Simulation summary

We ran DFT-HSE06 on the scandium titanium lead nitride ScTiPbN in P3̄m1, No. 164 and found that its elastic constant C33 is 236.6 GPa, its elastic constant C44 is 64.86 GPa, its polycrystalline Poisson's ratio ν (Hill average) is 0.238, its longitudinal wave velocity of the polycrystalline aggregate is 5.332 km s⁻¹, its transverse sound velocity v_t of the polycrystalline aggregate is 3.128 km s⁻¹ and its Debye characteristic temperature from elastic data is 408.6 K.
When the lutetium scandium zinc nitride LuSc₂ZnN in P4/mmm, No. 123 is calculated with DFT-PBEsol, the elastic constant C33 is 229.5 GPa, the elastic constant C44 is 77.55 GPa, the polycrystalline Poisson's ratio ν (Hill average) is 0.216, the longitudinal wave velocity of the polycrystalline aggregate is 5.622 km s⁻¹, the transverse sound velocity v_t of the polycrystalline aggregate is 3.383 km s⁻¹ and the Debye characteristic temperature from elastic data is 430.2 K.
We ran DFT-PBEsol on MgLa4Ag2Zn in R-3m and found that its elastic constant C33 is 86.34 GPa, its elastic constant C44 is 9.35 GPa, its polycrystalline Poisson's ratio ν (Hill average) is 0.402, its longitudinal wave velocity of the polycrystalline aggregate is 3.104 km s⁻¹, its transverse sound velocity v_t of the polycrystalline aggregate is 1.258 km s⁻¹ and its Debye characteristic temperature from elastic data is 141.6 K.
When intermetallic Sc₃Ag₂ in I4/mmm, No. 139 is calculated with DFT-HSE06, the elastic constant C33 is 115.2 GPa, the elastic constant C44 is 45.45 GPa, the polycrystalline Poisson's ratio ν (Hill average) is 0.274, the longitudinal wave velocity of the polycrystalline aggregate is 4.785 km s⁻¹, the transverse sound velocity v_t of the polycrystalline aggregate is 2.671 km s⁻¹ and the Debye characteristic temperature from elastic data is 318.6 K.
We ran DFT-r2SCAN on Ti₄CdSiC₂ in P6̄m2, No. 187 and found that its elastic constant C33 is 274.1 GPa, its elastic constant C44 is 80.16 GPa, its polycrystalline Poisson's ratio ν (Hill average) is 0.227, its longitudinal wave velocity of the polycrystalline aggregate is 7.165 km s⁻¹, its transverse sound velocity v_t of the polycrystalline aggregate is 4.258 km s⁻¹ and its Debye characteristic temperature from elastic data is 584.0 K.
We ran DFT-r2SCAN on the cesium potassium arsenide CsK₅As₂ in P3m1, No. 156 and found that its elastic constant C33 is 27.68 GPa, its elastic constant C44 is 4.76 GPa, its polycrystalline Poisson's ratio ν (Hill average) is 0.307, its longitudinal wave velocity of the polycrystalline aggregate is 2.965 km s⁻¹, its transverse sound velocity v_t of the polycrystalline aggregate is 1.563 km s⁻¹ and its Debye characteristic temperature from elastic data is 153.2 K.
We ran DFT-r2SCAN on Ba2CaSb2 in P-3m1 (on the lattice of Ba2SrSb2) and found that its elastic constant C33 is 43.42 GPa, its elastic constant C44 is 15.44 GPa, its polycrystalline Poisson's ratio ν (Hill average) is 0.380, its longitudinal wave velocity of the polycrystalline aggregate is 2.788 km s⁻¹, its transverse sound velocity v_t of the polycrystalline aggregate is 1.226 km s⁻¹ and its Debye characteristic temperature from elastic data is 117.5 K.
When intermetallic NiCu₆ in R3̄, No. 148 is calculated with DFT-HSE06, the elastic constant C33 is 243.3 GPa, the elastic constant C44 is 43.38 GPa, the polycrystalline Poisson's ratio ν (Hill average) is 0.332, the longitudinal wave velocity of the polycrystalline aggregate is 4.839 km s⁻¹, the transverse sound velocity v_t of the polycrystalline aggregate is 2.426 km s⁻¹ and the Debye characteristic temperature from elastic data is 356.8 K.
We ran HSE06+D3(BJ) on Ti₂SiSbTe₂ in P4̄m2, No. 115 and found that its elastic constant C33 is 209.8 GPa, its elastic constant C44 is 74.78 GPa and its polycrystalline Poisson's ratio ν (Hill average) is 0.255.
When the cesium ytterbium sulfide CsYbS₂ in P6₃/mmc, No. 194 is calculated with DFT-HSE06, the elastic constant C33 is 93.95 GPa, the elastic constant C44 is 24.55 GPa, the polycrystalline Poisson's ratio ν (Hill average) is 0.247, the longitudinal wave velocity of the polycrystalline aggregate is 3.902 km s⁻¹, the transverse sound velocity v_t of the polycrystalline aggregate is 2.262 km s⁻¹ and the Debye characteristic temperature from elastic data is 246.7 K.
When GaBP₂ in P4̄m2, No. 115 (constrained to the GaBAs₂ lattice) is calculated with optB88-vdW, the elastic constant C33 is 132.6 GPa, the elastic constant C44 is 63.39 GPa, the polycrystalline Poisson's ratio ν (Hill average) is 0.074, the longitudinal wave velocity of the polycrystalline aggregate is 6.455 km s⁻¹, the transverse sound velocity v_t of the polycrystalline aggregate is 4.378 km s⁻¹ and the Debye characteristic temperature from elastic data is 533.4 K.
We ran DFT-HSE06 on PdNi2InSb in P3m1 and found that its elastic constant C33 is 207.1 GPa, its elastic constant C44 is 48.00 GPa, its polycrystalline Poisson's ratio ν (Hill average) is 0.350, its longitudinal wave velocity of the polycrystalline aggregate is 4.518 km s⁻¹, its transverse sound velocity v_t of the polycrystalline aggregate is 2.172 km s⁻¹ and its Debye characteristic temperature from elastic data is 286.9 K.
We ran DFT-HSE06 on the francium tin hydride Fr₂SnH₆ in P3̄m1, No. 164 and found that its elastic constant C33 is 14.58 GPa, its elastic constant C44 is 7.60 GPa, its polycrystalline Poisson's ratio ν (Hill average) is 0.239, its longitudinal wave velocity of the polycrystalline aggregate is 2.101 km s⁻¹, its transverse sound velocity v_t of the polycrystalline aggregate is 1.230 km s⁻¹ and its Debye characteristic temperature from elastic data is 151.0 K.
We ran r2SCAN+rVV10 on the lead sulfide PbS₂ in P6₃mc, No. 186 and found that its elastic constant C33 is 29.21 GPa, its elastic constant C44 is 9.79 GPa and its polycrystalline Poisson's ratio ν (Hill average) is 0.283.
When the ytterbium vanadium oxide YbVO₄ in I4₁/amd, No. 141 is calculated with DFT-r2SCAN, the elastic constant C33 is 334.6 GPa, the elastic constant C44 is 51.12 GPa, the polycrystalline Poisson's ratio ν (Hill average) is 0.332, the longitudinal wave velocity of the polycrystalline aggregate is 6.114 km s⁻¹, the transverse sound velocity v_t of the polycrystalline aggregate is 3.067 km s⁻¹ and the Debye characteristic temperature from elastic data is 438.9 K.
We ran DFT-PBEsol on intermetallic Sc₄Au₃Zn in P4/mmm, No. 123 and found that its elastic constant C33 is 141.2 GPa, its elastic constant C44 is 59.73 GPa, its polycrystalline Poisson's ratio ν (Hill average) is 0.325, its longitudinal wave velocity of the polycrystalline aggregate is 4.196 km s⁻¹, its transverse sound velocity v_t of the polycrystalline aggregate is 2.139 km s⁻¹ and its Debye characteristic temperature from elastic data is 269.1 K.
We ran DFT-r2SCAN on CaMgPH in R3̄m, No. 166 and found that its elastic constant C33 is 85.87 GPa, its elastic constant C44 is 45.25 GPa, its polycrystalline Poisson's ratio ν (Hill average) is 0.200, its longitudinal wave velocity of the polycrystalline aggregate is 7.138 km s⁻¹, its transverse sound velocity v_t of the polycrystalline aggregate is 4.372 km s⁻¹ and its Debye characteristic temperature from elastic data is 542.9 K.
We ran DFT-r2SCAN on the calcium titanium oxide Ca₂Ti₂O₅ in P4/mmm, No. 123 and found that its elastic constant C33 is 196.1 GPa, its elastic constant C44 is 54.92 GPa, its polycrystalline Poisson's ratio ν (Hill average) is 0.287, its longitudinal wave velocity of the polycrystalline aggregate is 8.139 km s⁻¹, its transverse sound velocity v_t of the polycrystalline aggregate is 4.450 km s⁻¹ and its Debye characteristic temperature from elastic data is 643.7 K.
When the magnesium silver aluminum telluride Mg₂AgAlTe₄ in I4̄2m, No. 121 is calculated with DFT-PBEsol, the elastic constant C33 is 53.57 GPa, the elastic constant C44 is 18.02 GPa, the polycrystalline Poisson's ratio ν (Hill average) is 0.354, the longitudinal wave velocity of the polycrystalline aggregate is 3.646 km s⁻¹, the transverse sound velocity v_t of the polycrystalline aggregate is 1.735 km s⁻¹ and the Debye characteristic temperature from elastic data is 183.9 K.
When ZnAl₂SiN₄ in I4̄2m, No. 121 is calculated with DFT-PBEsol, the elastic constant C33 is 292.1 GPa, the elastic constant C44 is 175.0 GPa, the polycrystalline Poisson's ratio ν (Hill average) is 0.257, the longitudinal wave velocity of the polycrystalline aggregate is 9.475 km s⁻¹, the transverse sound velocity v_t of the polycrystalline aggregate is 5.421 km s⁻¹ and the Debye characteristic temperature from elastic data is 822.8 K.
Experiment gives YVO4 (I41/amd) a C33 of 313.7 GPa (zircon, 300 K, ultrasonic) and a C44 of 48.2 GPa (zircon, 300 K, ultrasonic). Experiment gives YVO4 (I41/amd) a Poisson's ratio of 0.33 (single crystal, Nd-doped). We ran DFT-PBEsol on YVO4 in I41/amd and found that its elastic constant C33 is 316.2 GPa, its elastic constant C44 is 45.87 GPa, its polycrystalline Poisson's ratio ν (Hill average) is 0.337, its longitudinal wave velocity of the polycrystalline aggregate is 6.927 km s⁻¹, its transverse sound velocity v_t of the polycrystalline aggregate is 3.438 km s⁻¹ and its Debye characteristic temperature from elastic data is 486.6 K.
We ran DFT-HSE06 on the gallium aluminum antimonide GaAl₄Sb₅ in I4̄m2, No. 119 and found that its elastic constant C33 is 87.02 GPa, its elastic constant C44 is 41.87 GPa, its polycrystalline Poisson's ratio ν (Hill average) is 0.250, its empirically estimated Vickers hardness is 5.048 GPa, its longitudinal wave velocity of the polycrystalline aggregate is 4.740 km s⁻¹ and its transverse sound velocity v_t of the polycrystalline aggregate is 2.738 km s⁻¹.
When Pt2Cu7 in P-31m is calculated with DFT-PBEsol, the elastic constant C33 is 309.9 GPa, the elastic constant C44 is 55.74 GPa, the polycrystalline Poisson's ratio ν (Hill average) is 0.352, the longitudinal wave velocity of the polycrystalline aggregate is 4.727 km s⁻¹, the transverse sound velocity v_t of the polycrystalline aggregate is 2.262 km s⁻¹ and the Debye characteristic temperature from elastic data is 327.6 K.
When AgSc2CSn in P4/mmm is calculated with DFT-r2SCAN, the elastic constant C33 is 176.9 GPa, the elastic constant C44 is 48.36 GPa, the polycrystalline Poisson's ratio ν (Hill average) is 0.260, the longitudinal wave velocity of the polycrystalline aggregate is 5.477 km s⁻¹, the transverse sound velocity v_t of the polycrystalline aggregate is 3.120 km s⁻¹ and the Debye characteristic temperature from elastic data is 393.4 K.